When HfZr2VN4 (hafnium zirconium vanadium nitride) (#187) is calculated with HSE06, the formation energy is -1.49 eV/atom.
We ran HSE06 on Zr2TiN (Immm) and found that its density of states within about 0.2 eV of the Fermi level is 0.375 states/eV per atom and its mean Fermi velocity is 4.583 10⁵ m/s.
When 2H-tungsten diselenide (+2.25% isotropic strain within the (0001) plane) is calculated with GFN1-xTB (tight binding), the volume is 19.6 Å³/atom. When unstrained WSe2 (P63/mmc) is measured, the volume is 20.26 Å³/atom (diffraction).
When ordered Sc0.25In0.5Al0.25N (#10) is calculated with AM05 (remark: doubtful: it includes the strain energy of another functional's geometry), the formation energy is -0.74 eV/atom.
When ordered In0.5Ga0.5AlO3 (#148) is calculated with LDA (remark: doubtful), the hole mass (harmonic mean over directions) is 1.916 m_e.
When BeInAlSe2S2 (C2) is calculated with MACE-MPA-0 (machine-learned potential), the bulk modulus is 47 GPa.
When TiSn3S5Se3 (#156) is calculated with r2SCAN+rVV10, the bulk modulus is 35 GPa.
When Pd2Au2Zn intermetallic (#139) is calculated with r2SCAN, the resistivity at 300 K is 3.2 μΩ cm.
We ran MACE-MPA-0 (machine-learned potential) on ScPd4AlGa2 (P4/mmm) (remark: doubtful: it relaxed to a cell whose proportions differ from the given one's by over 8%; without LO-TO splitting) and found that its highest zone-center phonon is 253 cm-1.
We ran PBEsol on LaSrMg4 intermetallic (#216) and found that its Drude plasma energy (mean over directions) is 2.935 eV, its resistivity times mean free path, ρλ (mean over directions) is 22.60 10⁻¹⁶ Ω m², its Poisson's ratio (Hill average) is 0.247, its longitudinal speed of sound in a polycrystal is 4.343 km/s, its transverse speed of sound in a polycrystal is 2.517 km/s and its elastic Debye temperature is 271.4 K.
We ran r2SCAN on B-V2O5 (C2/c) (+1.5% biaxial strain in the (010) plane) and found that its volume is 10.4 Å³/atom. Measurements on unstrained V2O5 (Pmmn) find a volume of 12.91 Å³/atom (diffraction).
We ran LDA on TaNiSi (P-6m2) and found that its formation energy is -0.59 eV/atom.
We ran r2SCAN+D3(BJ) on InGaO3 (indium gallium oxide) (#36) (under uniaxial strain of -1.5% in the [100] direction) and found that its energy relative to the unstrained cell is 1.818 meV/atom and its uniaxial stress, positive in tension is -3.163 GPa.
When ordered Ta1.5Nb0.5TiC3 (#156) is calculated with PBEsol, the volume is 10.6 Å³/atom.
When V2Co intermetallic (#140) is calculated with r2SCAN, the volume is 12.4 Å³/atom.
We ran MACE-MPA-0 (machine-learned potential) on Ba10LaEu intermetallic (#139) (remark: without LO-TO splitting) and found that its highest zone-center phonon is 79 cm-1.
We ran SevenNet-l3i5 (machine-learned potential) on Ta2NbCN2 (#8) and found that its shear modulus (Hill average) is 182.1 GPa, its Young's modulus (Hill average) is 463.7 GPa, its highest zone-centre vibration of the computed cell is 635.8 cm⁻¹, its energy of mixing from Ta2NbN3 and Ta2NbC3 in the Amm2 structure is 4.888 meV/atom, its Poisson's ratio (Hill average) is 0.273 and its longitudinal speed of sound in a polycrystal is 6.925 km/s.
We ran PBEsol on CsK3Au2Sb2 (Pm) (remark: without LO-TO splitting) and found that its highest zone-center phonon is 181 cm-1.
We ran r2SCAN+D3(BJ) on ZnTa2O6 (C2/m) (remark: doubtful) and found that its hole mass (harmonic mean over directions) is 1.879 m_e.
When RbNa2AuO2 (Pnnm) is calculated with r2SCAN, the calculated band gap is 2.62 eV.
We ran r2SCAN on Pt2CuAl4 intermetallic (#123) and found that its density of states within about 0.2 eV of the Fermi level is 0.284 states/eV per atom.
When SrAl5 intermetallic (#216) (in the unit cell of SrMg5) is calculated with WC (remark: doubtful), the density of states within about 0.2 eV of the Fermi level is 0.600 states/eV per atom.
When In2AlN3 (indium aluminum nitride) (#164) (-0.8% isotropic strain within the (0001) plane) is calculated with SG4, the calculated band gap is 1.21 eV.
We ran HSE06 on ordered Sn0.25Si0.75 (#8) (-1.5% isotropic strain within the (001) plane) and found that its lattice constant a is 13.16 Å, its lattice constant b is 3.975 Å, its lattice constant c is 7.072 Å, its density is 3.691 g/cm³, its mean distance to the nearest neighbour is 2.398 Å and its shortest distance from Sn to its first shell of neighbours is 2.542 Å.